Simulation summary

| Compound | Space group | Functional | Volume [Å³/atom] | lab value |
|---|---|---|---|---|
| Au1 La2 Mg4 Ni1 | Amm2 | DFT (PBEsol) | 22.9 | - |
| Ba2 Ge3 O14 Si1 Zn4 | Pm | DFT (PBEsol) | 14.8 | - |
| Pb10 S1 Se8 Te1 | P-1 | GFN1-xTB (tight binding) | 26.0 | - |
| Bi1 Sc1 Te3 Y3 | Amm2 | DFT (PBEsol) | 27.7 | - |
| Al3 As1 Ga1 P1 Sb2 | Cm | DFT (r2SCAN) | 25.3 | - |
| Ge2 Mg1 Sr1 Zn1 | F222 | DFT (PBEsol) | 21.3 | - |
| Co3 Ge4 Mo1 | R3 | PET-OMat-S (machine-learned potential) | 13.6 | - |
| Pd3Te2 | Cmcm | PET-OMat-S (machine-learned potential) | 20.2 | - |
| Nb2 Ta9 V3 | P1 | DFT (PBEsol) | 16.7 | - |
| Cl1 O4 P1 U1 | Cmcm | SevenNet-l3i5 (machine-learned potential) | 15.7 | - |
| GeSe | C2/m | r2SCAN+rVV10 | 23.7 | GeSe (Pnma): volume = 22.91 Å³/atom (diffraction) |
| Ag3AuIn8 | Ibam | DFT (r2SCAN) | 22.4 | - |
| Mn2Fe4CoNi4Pd | Pmm2 | DFT (PBEsol) | 11.1 | - |
| Au1 Ga3 Ti4 | P4/mmm | MACE-MPA-0 (machine-learned potential) | 16.1 | - |
| Al1 Ga1 Mn8 Ti2 | P-4m2 | PET-OMat-S (machine-learned potential) | 12.4 | - |
| Al2 Cu1 Ni2 | P3m1 | r2SCAN+rVV10 | 13.0 | - |
| Pd1 Pt6 | C2/m | EAM (force field) | 15.0 | - |
| IrPdNi4Ge4Si2 | I4mm | DFT (r2SCAN) | 13.8 | - |
| Au1 Pt4 Sc1 | F-43m | hybrid DFT (HSE06) | 17.0 | - |
| Al1 Pd2 Y3 | P4/mmm | PET-OMAD-S (machine-learned potential) | 21.5 | - |
| Ba2 Cu3 O5 | Cmmm | DFT (r2SCAN) | 14.9 | - |
| MnP-type tungsten monophosphide | - | DFT (r2SCAN) | 14.5 | volume = 14.39 Å³/atom (diffraction) |
| Pt4 Rb2 S5 Se1 | Cm | PET-OMat-S+D3(BJ) (machine-learned potential) | 24.0 | - |
| In1 Ti1 Zr4 | P2/m | PET-OMat-S (machine-learned potential) | 21.9 | - |